Computed values

Crystal	Space group	Case	experiment	Method	Remark	Result
tetragonal FeLiS2	I-42d, no. 122	-	-	r2SCAN meta-GGA	-	directional harmonic mean hole mass ⟨1/mh*⟩⁻¹ 1.089 m0; largest single-site spin moment (m_max) 3.507 μ_B
orthorhombic GaHg2RbTe4	I222, no. 23	-	-	rSCAN	-	me* 0.22 m0
cubic FeZn12	Im-3, no. 204	-	-	HSE06 hybrid DFT	-	DOS within ~0.4 eV of EF 0.265 states/eV per atom; spin polarisation near the Fermi level 2.98 %; largest single-site spin moment (m_max) 2.943 μ_B
cubic CdF6LiRb2	Fm-3m, no. 225	-1% isotropic strain within the (001) plane	-	GGA-PBEsol	-	DOS within ~0.2 eV of EF 0.735 states/eV per atom; E_strain 0.893 meV/atom; average in-plane normal stress (+ tensile, − compressive) -0.700 GPa
SrPbMgH6	P3m1	+1.2% shear strain between [0001] and [1-100]	-	GGA-PBEsol	-	photon energy at which the absorption coefficient reaches 10 μm⁻¹ 2.602 eV; reflectance at 589 nm 31.82 %; index of refraction n for 589 nm light 3.585; k (589 nm) 0.106; index of refraction n for 193 nm light 1.476; k (193 nm) 1.778
TaC	P-62m	-1% biaxial strain in the (10-10) plane	unstrained TaC (Fm-3m): volume 11.04 Å³/atom (diffraction)	r2SCAN meta-GGA	-	volume 12 Å³ per atom
rhombohedral Al2MnO6Sn	R3, no. 146	-	-	HISS	-	largest single-site spin moment (m_max) 4.386 μ_B
hexagonal Pb2Pd6Sc	P-62m, no. 189	-	-	r2SCAN+rVV10	-	volume 17 Å³ per atom
tetragonal Ag2AuIn	P4/mmm, no. 123	using the Ni2AuIn cell parameters	-	rSCAN	-	DOS within ~0.2 eV of EF 0.232 states/eV per atom; average vF 13.70 10⁵ m/s
rhombohedral At2ClLa	R3m, no. 160	-	-	rev-vdW-DF2	-	ΔEf -1.8 eV atom⁻¹
orthorhombic BaMnO4Zn	Fmm2, no. 42	-	-	HSE06 hybrid DFT	-	computed VBM–CBM gap 1.9 eV
triclinic NaO4Se	P-1, no. 2	using the NaSO4 cell parameters	-	GGA-PBEsol	-	median optical transition energy 8.824 eV
triclinic AtCl2I	P-1, no. 2	-	-	PET-MAD-S 1.6+D3(BJ) (machine-learned potential)	without LO-TO splitting	maximum zone-center phonon frequency (no LO-TO splitting) 277 cm^-1
rhombohedral CdI6K2Sn	R3, no. 146	-	-	AM05	without LO-TO splitting	maximum zone-center phonon frequency (no LO-TO splitting) 113 cm^-1
rhombohedral Co3FeY2	R-3m, no. 166	-	-	PET-OMat-S (machine-learned potential)	-	volume 15 Å³ per atom
LaMgGa4	P6/mmm	-	-	r2SCAN meta-GGA	-	volume 20 Å³ per atom